lithium hexafluoromanganate(IV) (Li2MnF6) in #163 (+4.5% uniaxial strain parallel to [0001]) was studied in PBE+U, where its largest atomic spin magnetic moment equals 2.960 Bohr magnetons.

Within r²SCAN, HfTi2VO8 in Pmmm is found to have a largest atomic spin magnetic moment of 1.023 Bohr magnetons.

Within DFT-LDA, rutile-type cobalt difluoride ((001) biaxial strain, ε = -1.6%) is found to have a largest atomic spin magnetic moment of 2.639 Bohr magnetons. When unstrained CoF2 (rutile, P42/mnm) is measured, the ordered moment is 2.57 μB (powder, for Co, neutron diffraction).

Sc2 Si3 V3 in #38 was studied in GGA-PBE, where its largest atomic spin magnetic moment equals 0.300 Bohr magnetons.

Within GGA-PBEsol, Fe1 In2 Mn1 O6 in #187 (+3.38% shear deformation between [0001] and [1-100]) is found to have a largest atomic spin magnetic moment of 3.849 Bohr magnetons.

Within PBE+U, Cd2 Mn2 Nb2 O9 in #165 is found to have a largest atomic spin magnetic moment of 4.610 Bohr magnetons.

MnAs2O4 in P42/mbc was studied in DFT-LDA (remark: not the ground state), where its largest atomic spin magnetic moment equals 4.692 Bohr magnetons.

Cs2TlMnF6 in R-3m was studied in PBE+U, where its largest atomic spin magnetic moment equals 4.600 Bohr magnetons.

Co1 Na4 O3 in #9 was studied in PBE+U, where its largest atomic spin magnetic moment equals 2.570 Bohr magnetons.

Within GGA-PBE, B6 Co11 Zn6 in #47 is found to have a largest atomic spin magnetic moment of 0.000 Bohr magnetons.

Within AM05, Ba2 Bi1 Ir1 O6 in #225 is found to have a largest atomic spin magnetic moment of 0.001 Bohr magnetons.

Within RPBE, Ca1 Mn1 O6 Sr1 Ti1 in #47 ((001)-plane biaxial strain: +1.5%, cell clamped out of plane) is found to have a largest atomic spin magnetic moment of 2.622 Bohr magnetons.

Within r²SCAN, Cs2 Ge2 Ni2 O7 in #162 is found to have a largest atomic spin magnetic moment of 1.700 Bohr magnetons.

Within GGA-PBE, Ag1 Li1 Nd2 P4 in #115 (fixed LiNd2AgAs4 cell) is found to have a largest atomic spin magnetic moment of 2.915 Bohr magnetons.

HfVO4 in Cmmm was studied in r²SCAN+rVV10, where its largest atomic spin magnetic moment equals 1.010 Bohr magnetons.

cobalt monoselenide (CoSe) in #194 was studied in revPBE (remark: doubtful), where its largest atomic spin magnetic moment equals 0.300 Bohr magnetons.

Within r²SCAN, a two-dimensional structure of S3 Se1 V2 (fixed Mo2S3Se cell) is found to have a largest atomic spin magnetic moment of 1.046 Bohr magnetons.

Within r²SCAN, Ba2CaMn3O9 in Cmm2 is found to have a largest atomic spin magnetic moment of 2.900 Bohr magnetons.

Mn2 S1 Se1 in #21 (+3.38% shear deformation between [001] and [100]) was studied in TPSS, where its largest atomic spin magnetic moment equals 4.095 Bohr magnetons.

Within PBE+U, MnAlF5 in Cmcm is found to have a largest atomic spin magnetic moment of 4.690 Bohr magnetons. Measurements on MnAlF5 (phase not stated) find an ordered moment of 4.05 μB (for Mn, 1.2 K).

A two-dimensional structure of Se3 Te1 V2 (fixed Mo2Se3Te cell) was studied in GGA-PBE, where its largest atomic spin magnetic moment equals 1.010 Bohr magnetons.

Ag1 Cr2 Cu1 S8 Ti2 in #44 (+3% uniaxial strain parallel to [100]) was studied in r²SCAN, where its largest atomic spin magnetic moment equals 2.998 Bohr magnetons, its ΔE vs. the undeformed cell equals 5.123 meV/atom and its uniaxial normal stress (compression negative) equals 3.066 GPa.

Within PBE+U, Gd3 Mg2 Tl2 in #194 is found to have a largest atomic spin magnetic moment of 7.040 Bohr magnetons.

Au2 Cu8 Gd1 Ru1 in #194 was studied in PBE+U, where its largest atomic spin magnetic moment equals 6.910 Bohr magnetons.